DFT results

B1 rubidium hydride by DFT (PBEsol) → volume per atom 26.0 Å³/atom; vs measured: volume 27.50 Å³/atom (diffraction)
Ta2C [I4/mcm] by r2SCAN meta-GGA → volume per atom 12.9 Å³/atom; vs measured: Ta2C (P-3m1): volume 13.77 Å³/atom (293 K, diffraction)
AlGaNP [Pmn21] by DFT (PBEsol) → volume per atom 15.1 Å³/atom
Si5Ge3 [No. 215] by DFT (PBEsol) → volume per atom 21.1 Å³/atom
GaIn2AsSb2 [No. 8] by PET-OMat-S (machine-learned potential) → volume per atom 31.9 Å³/atom
AlInAsSb [No. 160] by PET-OMat-S (machine-learned potential) → volume per atom 29.7 Å³/atom
thorium triselenide [No. 11] by DFT-LDA → volume per atom 27.5 Å³/atom
Ga3Sc2AlP5N [P31m] by DFT (PBEsol) → volume per atom 20.0 Å³/atom
boron nitride [No. 216] by PET-OMat-S (machine-learned potential) → volume per atom 5.9 Å³/atom; vs measured: volume 5.91 Å³/atom (diffraction)
Zn3PbSn2As3P3 [Pmm2] by PET-MAD-S 1.6 (machine-learned potential) → volume per atom 24.4 Å³/atom
CaMgH4 [I41md] by DFT (PBE) → volume per atom 12.6 Å³/atom
spinel zinc thioindate by r2SCAN meta-GGA → volume per atom 21.5 Å³/atom; vs measured: volume 21.21 Å³/atom (diffraction)
cubic stannous telluride by DFT (PBE) → volume per atom 33.0 Å³/atom; vs measured: volume 31.55 Å³/atom (diffraction)
NbTiSrBaO6 [No. 47] by DFT (PBEsol) → volume per atom 12.7 Å³/atom
InGaAl10As12 [Amm2] by SevenNet-l3i5 (machine-learned potential) → volume per atom 24.1 Å³/atom
Ti2ZrSrBa2O9 [No. 164] by DFT (PBEsol) → volume per atom 13.0 Å³/atom